Simulation summary

Cs3LiGe4 (space group Pnma) / PBE+D3(BJ) / E_f -0.27 eV atom⁻¹
KLaAsCl (space group R3m) / PET-OMAD-S (machine-learned potential) (remark: without LO-TO splitting) / highest-frequency Γ mode without LO–TO splitting 174 cm⁻¹
1T-Se2Ti, under biaxial strain of -2.4% in the (0001) plane, other dimensions fixed / r2SCAN+rVV10 / wavenumber of the lowest-lying optical phonon at the Brillouin zone centre (negative if imaginary) 146.1 cm⁻¹
orthorhombic titanium platinum palladium silicide (Ti2PtPdSi2) (space group Pmn21), under biaxial strain of +2% in the (100) plane / GGA-PBE / E_strained − E_unstrained 9.530 meV atom⁻¹ / half-trace of the in-plane stress tensor (compression negative) 5.023 GPa
cubic GaSb, uniaxial [110] strain of +1% / LDA / E_strained − E_unstrained 0.622 meV atom⁻¹ / uniaxial stress σ (positive in tension) 0.694 GPa
InAuPdSn (space group P3m1) / GGA-PBEsol (remark: doubtful) / unit cell dimension c 5.484 Å
MoSTe (space group P-3m1), +1.6% biaxial strain in the (0001) plane / LDA / E_strained − E_unstrained 7.231 meV atom⁻¹ / half-trace of the in-plane stress tensor (compression negative) 3.410 GPa
paraelectric ISSb / r2SCAN+rVV10 / average volume per atom 30.1 Å³/atom [measured: volume = 29.49 Å³/atom (diffraction)]
Sc5Sn3 (space group P63/mcm) / GGA-PBEsol / density of states within about 0.4 eV of the Fermi energy 0.764 states/eV per atom
trigonal GaNaSSe (space group P3m1), lattice fixed to that of InGaSSe / PBE+D3(BJ) / density of states within about 0.2 eV of the Fermi energy 0.621 states/eV per atom
CdFe2Al2O7 (space group C2/c) / r²SCAN / maximum local spin moment 3.960 μB
orthorhombic intermetallic NbMo (space group Cmmm) / PBE+D2 / E_f -0.08 eV atom⁻¹